DFT results

formula  symmetry  system  theory  remark  electron affinity [eV]  measured
trigonal WSSe  P$\bar{3}$m1  2D slab, 3 monolayers  DFT (PBE)  doubtful  4.30  -
orthorhombic Zn$_{3}$MgO$_{4}$  Amm2  (010) facet, 7.9-Å-thick slab  PBE+D3(BJ)  -  5.79  -
rhombohedral GeBiSbSe$_{4}$  R3m  2D slab, 1 layer thick  rev-vdW-DF2  doubtful  5.08  -
α-quartz germania  -  (0001) facet, 7.5-Å-thick slab  DFT-LDA  -  5.67  -
InGaSSe  P3m1  sheet, 2 layers  PBE+D3(BJ)  -  4.66  -
rhombohedral ZnHgSeTe  R3m  (11$\bar{2}$0) facet, 4.4-Å-thick slab  DFT (PBE)  -  3.73  -
CdCl2-type cobalt(II) chloride  -  2D slab, 2 monolayers  PBE+U  -  4.51  -
zincblende zinc selenide  -  (110) facet, 8.0-Å-thick slab  DFT (PBE)  -  3.53  electron affinity 4.12 eV ((110) face, photoemission ionisation energy minus band gap)
tetragonal In$_{5}$P$_{4}$As  I$\bar{4}$m2  (100) facet, 8.5-Å-thick slab  DFT (PBE)  -  4.05  -
monoclinic HfTiO$_{4}$ (hafnium titanate)  P2/c  (001) facet, 5.1-Å-thick slab  PBEsol0  -  3.09  -
rhombohedral BiSnSbTe$_{4}$  R3m  2D slab, 2 monolayers  HSE03  doubtful  4.39  -
chalcopyrite copper gallium diselenide  I$\bar{4}$2d  (110) facet, 8.0-Å-thick slab  HSE06 hybrid DFT  -  3.85  CuGaSe2 (I-42d): electron affinity 4 eV
monoclinic AlInO$_{3}$  C2/m  (100) facet, 18.9-Å-thick slab  PBE0@PBE  -  3.38  -
TiSn2S6  -  sheet  DFT (PBEsol)  -  5.83  -
rhombohedral Sr$_{2}$NI (strontium nitride iodide)  R$\bar{3}$m  (11$\bar{2}$0) facet, 4.0-Å-thick slab  DFT (PBEsol)  -  1.84  -
rhombohedral SnGeSe$_{2}$  R3m  (11$\bar{2}$0) facet, 8.2-Å-thick slab  r2SCAN meta-GGA  -  3.95  -